* BaN2Sn in I-42d: HSE06 calculated direct band gap 2.636 eV
* AsCo4S4Sb3 in P1: r2SCAN+rVV10 mixing energy relative to CoAsS and CoSbS in the Pca21 structure 18.49 meV/atom
* Mg2V2O7 in P-1, -1% biaxial strain in the (010) plane: r²SCAN distance from O to its farthest first-shell neighbor 1.811 Å, strain perpendicular to the (010) plane 0.751 %
* TaCuGe2 in P4/mmm: r²SCAN density of electronic states g(E) within roughly 0.2 eV on either side of the Fermi level 0.498 states/eV per atom, average Fermi velocity 5.892 10⁵ m/s
* AgGaMgRh in F-43m: HSE06 bulk modulus B0 122 GPa
* AgAuLa4Mg6 in Fmm2: BEEF-vdW heat of formation -0.23 eV atom⁻¹
* NbAlW10 in P-1: PET-MAD-S 1.6 (machine-learned potential) heat of formation -0.02 eV atom⁻¹
* half-Heusler RhSnTa, (001) plane strained biaxially by +3%: GLLB-SC calculated band gap Eg 1.28 eV
* HgMoO4 in C2/c, (100) plane strained biaxially by +2.4%: vdW-DF3-opt1 strain energy per atom 3.654 meV/atom, direction-averaged in-plane stress σip (positive for tension) 1.881 GPa
* Cu3InPd2 in P-62m: PET-MAD-S 1.6 (machine-learned potential) Hill shear modulus 40.04 GPa, E_VRH 105.8 GPa, C11 145.4 GPa, C12 79.05 GPa, C13 58.64 GPa, C33 204.6 GPa
* Li5HBr3F in Cm: PBEsol lowest zone-centre optic mode frequency (negative when imaginary) -303.3 cm⁻¹, average ε∞ 2.866, direction-averaged n(0) 1.693
* AuCd5 in P-62m: r²SCAN bulk resistivity × MFP, c direction 12.42 10⁻¹⁶ Ω m²
* NaPSe2 in R3m: WC (remark: doubtful: the gap is so narrow that the bands may be inverted) conduction-band effective mass 0.14 m_0
* BaRh in P63/mmc: MACE-MPA-0 (machine-learned potential) bulk modulus B0 41 GPa
* BNi2 in C2/m: r²SCAN lowest zone-centre optic mode frequency (negative when imaginary) 188.5 cm⁻¹
* GeO4Si in Cmmm, +1.6% biaxial strain in (010), no Poisson relaxation: HSE06 calculated band gap Eg 4.76 eV
* RhTa in Pmma: PBEsol+SOC heat of formation -0.45 eV atom⁻¹
* FeB-type HfSi, at p = 7.5 GPa: HSE06 lowest zone-centre optic mode frequency (negative when imaginary) 121.7 cm⁻¹
* NiAs-type NiSb: MS2 mean atomic volume 16.6 Å3/atom; vs expt.: volume = 17.22 Å³/atom (diffraction)
* Sc4SnTe7 in P-3m1: rVV10 bulk modulus B0 32 GPa
* AuO2Rb5Te in P4/mmm: PBEsol bulk modulus B0 22 GPa
* S2Se2SnTi in Pm, at p = 6 GPa: HISS calculated band gap Eg 0.00 eV
* AgAlS2 in Pna21, at p = 2 GPa: r²SCAN mean atomic volume 20.7 Å3/atom; vs expt.: AgAlS2 (P3m1) at ambient pressure: volume = 18.14 Å³/atom (diffraction)
* NiSn2 in Fm-3m: PBEsol mean atomic volume 19.9 Å3/atom
* AgBeCuSnTe4 in I-4: r²SCAN crystal density 5.870 g cm⁻³, average nearest-neighbour interatomic distance 2.571 Å, lattice parameter a 6.074 Å, c-axis length 12.41 Å, mean interatomic distance between copper and its 4 nearest neighbouring atoms 2.566 Å, mean interatomic distance between silver and its 4 nearest neighbouring atoms 2.751 Å
* Cu3GeLa4 in Pmm2, (001) plane strained biaxially by +1.6%: HISS calculated band gap Eg 0.00 eV
* Ag3PS4 in Pmn21, (001) plane strained biaxially by +1.5%: HSE06 lowest zone-centre optic mode frequency (negative when imaginary) 27.27 cm⁻¹
* Ir2Sn2Zn in P-3m1: r²SCAN (remark: without LO-TO splitting) highest phonon wavenumber at q = 0 (without LO–TO splitting) 193 cm⁻¹
* CdCu2GeSeTe3 in Cm, (001) plane strained biaxially by -1.5%: r²SCAN strain energy per atom 2.511 meV/atom, direction-averaged in-plane stress σip (positive for tension) -1.002 GPa
* Ni5Pt in P-6m2: HSEsol (remark: doubtful) mean atomic volume 11.9 Å3/atom
* cubic BaO3Zr: SG4 (remark: without LO-TO splitting) highest phonon wavenumber at q = 0 (without LO–TO splitting) 505 cm⁻¹; vs expt.: highest zone-centre phonon = 520 cm⁻¹ (cubic perovskite, ceramic, IR spectroscopy)
* PtScZn2 in Fm-3m: PET-OMAD-S (machine-learned potential) heat of formation -0.69 eV atom⁻¹